compound & space group & functional & remark & result & measured \\
\hline
trigonal AlGaInN3 & P3m1, #156 & SevenNet-0 (machine-learned potential) & - & G_VRH 75.28 GPa; modulus of elasticity (Hill average) 195.7 GPa; c11 281.1 GPa; c12 109.2 GPa; c13 89.27 GPa; c33 329.2 GPa & - \\
wurtzite BP & P63mc, #186 & PET-MAD-S 1.6 (machine-learned potential) & - & G_VRH 158.3 GPa; modulus of elasticity (Hill average) 361.5 GPa; c11 400.9 GPa; c12 72.98 GPa; c13 30.89 GPa; c33 444.1 GPa & BP (F-43m): shear modulus = 136 GPa, Young's modulus = 324 GPa \\
rock-salt NbC & Fm-3m & PET-MAD-S 1.6 (machine-learned potential) & - & G_VRH 104.5 GPa; modulus of elasticity (Hill average) 269.5 GPa; c11 495.4 GPa; c12 71.96 GPa; c44 62.39 GPa; Poisson's ratio (Voigt–Reuss–Hill average) 0.289 & shear modulus = 188 GPa (B1, 300 K), Young's modulus = 580 GPa, C11 = 620 GPa (rock salt, single crystal), C12 = 200 GPa (rock salt, single crystal), C44 = 150 GPa (rock salt, single crystal), Poisson's ratio = 0.22 (298 K) \\
trigonal Sn2NiAg & P-3m1, #164 & PET-OMat-S (machine-learned potential) & - & G_VRH 27.13 GPa; modulus of elasticity (Hill average) 72.23 GPa; c11 102.8 GPa; c12 51.14 GPa; c13 55.92 GPa; c33 111.6 GPa & - \\
In3P2As & I-4m2 & MACE-MPA-0 (machine-learned potential) & - & G_VRH 26.14 GPa; modulus of elasticity (Hill average) 69.01 GPa; c11 105.0 GPa; c12 33.55 GPa; c13 52.77 GPa; c33 86.84 GPa & - \\
trigonal HfRbCsF6 & P3m1, #156 & PET-MAD-S 1.6 (machine-learned potential) & - & G_VRH 13.26 GPa; modulus of elasticity (Hill average) 34.27 GPa; c11 48.08 GPa; c12 21.64 GPa; c13 18.09 GPa; c33 37.69 GPa & - \\
rhombohedral Hf3Sc2C4P & R3m, #160 & MACE-MPA-0 (machine-learned potential) & - & G_VRH 116.8 GPa; modulus of elasticity (Hill average) 288.7 GPa; c11 341.8 GPa; c12 103.7 GPa; c13 111.7 GPa; c33 302.7 GPa & - \\
orthorhombic Co5RhW2 & Amm2, #38 & PET-OMat-S (machine-learned potential) & - & G_VRH 136.3 GPa; modulus of elasticity (Hill average) 347.3 GPa & - \\
InAl2Sb3 & P3m1 & DFT-PBEsol & - & G_VRH 25.93 GPa; modulus of elasticity (Hill average) 66.34 GPa; c11 89.33 GPa; c12 32.98 GPa; c13 27.67 GPa & - \\
wurtzite CdSe & - & DFT (r2SCAN) & - & G_VRH 14.87 GPa; modulus of elasticity (Hill average) 40.69 GPa; c11 72.31 GPa; c12 44.02 GPa; c13 37.13 GPa & shear modulus = 15.3 GPa, Young's modulus = 42 GPa, C11 = 74.9 GPa (single crystal, 298 K), C12 = 45.2 GPa, C13 = 39.3 GPa (single crystal, 298 K) \\
trigonal Ga4TeSeS2 & P3m1, #156 & PBE+D3(BJ) & - & G_VRH 19.01 GPa; modulus of elasticity (Hill average) 47.67 GPa; c11 91.08 GPa; c12 26.34 GPa; c13 12.46 GPa; c33 37.45 GPa & - \\
cubic Cs4SeS4 & P-43m, #215 & DFT-PBEsol & - & G_VRH 6.76 GPa; modulus of elasticity (Hill average) 17.49 GPa; c11 26.14 GPa; c12 8.25 GPa; c44 5.59 GPa & - \\
tetragonal AlFeLa2O6 & P4/mmm, #123 & PET-OMat-S (machine-learned potential) & - & G_VRH 108.9 GPa; modulus of elasticity (Hill average) 254.5 GPa; c11 254.0 GPa; c12 65.34 GPa; c13 60.74 GPa; c33 270.6 GPa & - \\
rhombohedral ZnCdSe2 & R3m, #160 & PET-OMat-S (machine-learned potential) & - & G_VRH 20.25 GPa; modulus of elasticity (Hill average) 53.31 GPa; c11 77.90 GPa; c12 33.52 GPa; c13 30.04 GPa; c33 92.34 GPa & - \\
cubic perovskite SnCaO3 & Pm-3m, #221 & PET-OMAD-S (machine-learned potential) & - & G_VRH 84.62 GPa; modulus of elasticity (Hill average) 215.2 GPa; c11 313.0 GPa; c12 79.30 GPa; c44 68.03 GPa; Poisson's ratio (Voigt–Reuss–Hill average) 0.272 & SnCaO3 (Pnma): shear modulus = 89.3 GPa (powder, ultrasonic interferometry) \\
B2 ScCu & Pm-3m & MACE-MPA-0 (machine-learned potential) & - & G_VRH 42.26 GPa; modulus of elasticity (Hill average) 107.7 GPa; c11 130.6 GPa; c12 53.73 GPa; c44 45.02 GPa; Poisson's ratio (Voigt–Reuss–Hill average) 0.274 & - \\
cubic Zn3CdTe4 & P-43m, #215 & DFT-PBEsol & - & G_VRH 20.72 GPa; modulus of elasticity (Hill average) 54.32 GPa; c11 65.60 GPa; c12 38.85 GPa; c44 27.79 GPa & - \\
orthorhombic In4P2AsSb & Amm2, #38 & DFT (r2SCAN) & - & G_VRH 28.30 GPa; modulus of elasticity (Hill average) 72.85 GPa; Poisson's ratio (Voigt–Reuss–Hill average) 0.287; Vickers hardness predicted by an empirical model 4.274 GPa; longitudinal wave velocity of the polycrystalline aggregate 4.271 km/s; transverse wave speed cT in a polycrystalline solid 2.334 km/s & - \\
tetragonal BiCdCaF & P4/nmm, #129 & DFT-PBEsol & - & G_VRH 18.59 GPa; modulus of elasticity (Hill average) 49.24 GPa; c11 88.85 GPa; c12 28.08 GPa; c13 32.52 GPa & - \\
MnFePtCo & Pmmm & SevenNet-l3i5 (machine-learned potential) & - & G_VRH 73.93 GPa; modulus of elasticity (Hill average) 196.7 GPa; Γ-point frequency of the computational cell's topmost phonon branch 250.3 1/cm; Poisson's ratio (Voigt–Reuss–Hill average) 0.330; longitudinal wave velocity of the polycrystalline aggregate 4.914 km/s; transverse wave speed cT in a polycrystalline solid 2.474 km/s & - \\
monoclinic V2Li3SbO6 & C2/m, #12 & MACE-MPA-0 (machine-learned potential) & - & G_VRH 36.21 GPa; modulus of elasticity (Hill average) 96.53 GPa; Poisson's ratio (Voigt–Reuss–Hill average) 0.333; longitudinal wave velocity of the polycrystalline aggregate 5.718 km/s; transverse wave speed cT in a polycrystalline solid 2.863 km/s; elastic Debye temperature θD 434.4 K & - \\
orthorhombic TiNbN & Pmn21, #31 & PET-OMAD-S (machine-learned potential) & - & G_VRH 100.8 GPa; modulus of elasticity (Hill average) 258.3 GPa & - \\
antiperovskite PbCa3O & Pm-3m, #221 & DFT (r2SCAN) & - & G_VRH 50.06 GPa; modulus of elasticity (Hill average) 116.6 GPa; c11 117.3 GPa; c12 28.37 GPa; c44 54.18 GPa & - \\
monoclinic NiPtGeSi & Pm, #6 & PET-OMat-S (machine-learned potential) & - & G_VRH 59.45 GPa; modulus of elasticity (Hill average) 157.6 GPa & - \\
hexagonal VNb4N5 & P-6m2, #187 & PET-OMat-S (machine-learned potential) & - & G_VRH 204.9 GPa; modulus of elasticity (Hill average) 505.3 GPa; c11 575.1 GPa; c12 172.4 GPa; c13 157.2 GPa; c33 726.5 GPa & - \\
orthorhombic BiMg2Sb3O12 & Cmm2, #35 & MACE-MPA-0 (machine-learned potential) & - & G_VRH 80.47 GPa; modulus of elasticity (Hill average) 204.4 GPa; Poisson's ratio (Voigt–Reuss–Hill average) 0.270; longitudinal wave velocity of the polycrystalline aggregate 6.389 km/s; transverse wave speed cT in a polycrystalline solid 3.584 km/s; elastic Debye temperature θD 518.7 K & - \\
trigonal Al10WTi & P312, #149 & MACE-MPA-0 (machine-learned potential) & - & G_VRH 67.39 GPa; modulus of elasticity (Hill average) 172.2 GPa; c11 208.1 GPa; c12 88.64 GPa; c13 79.13 GPa; c33 253.3 GPa & - \\
orthorhombic Al5InN2As4 & Pmm2, #25 & SevenNet-l3i5 (machine-learned potential) & doubtful: it relaxed to a cell whose proportions differ from the given one's by over 8% & G_VRH 27.98 GPa; modulus of elasticity (Hill average) 75.47 GPa; Poisson's ratio (Voigt–Reuss–Hill average) 0.348; Vickers hardness predicted by an empirical model 4.225 GPa; longitudinal wave velocity of the polycrystalline aggregate 5.354 km/s; transverse wave speed cT in a polycrystalline solid 2.582 km/s & - \\
orthorhombic PtAgW2 & Pmm2, #25 & PET-OMat-S (machine-learned potential) & - & G_VRH 56.57 GPa; modulus of elasticity (Hill average) 157.3 GPa; Poisson's ratio (Voigt–Reuss–Hill average) 0.391; longitudinal wave velocity of the polycrystalline aggregate 4.255 km/s; transverse wave speed cT in a polycrystalline solid 1.802 km/s; elastic Debye temperature θD 240.8 K & - \\
B1 CsH & - & DFT-PBEsol & - & G_VRH 7.54 GPa; modulus of elasticity (Hill average) 18.17 GPa; c11 26.50 GPa; c12 2.12 GPa; c44 5.41 GPa & - \\
α-Bi2Mg3 & P-3m1, #164 & DFT (r2SCAN) & - & G_VRH 16.94 GPa; modulus of elasticity (Hill average) 44.66 GPa; c11 70.76 GPa; c12 34.99 GPa; c13 19.84 GPa & shear modulus = 13.4 GPa (resonant ultrasound spectroscopy), Young's modulus = 36 GPa (by resonant ultrasound spectroscopy) \\
cuprite Cu2O & - & DFT (LDA) & - & G_VRH 3.83 GPa; modulus of elasticity (Hill average) 11.40 GPa; c11 150.6 GPa; c12 135.4 GPa; c44 2.33 GPa & shear modulus = 10.35 GPa (cuprite), Young's modulus = 30.12 GPa (cuprite, 293 K), C11 = 121 GPa, C12 = 100.3 GPa (pulse-echo), C44 = 12.1 GPa (pulse-echo) \\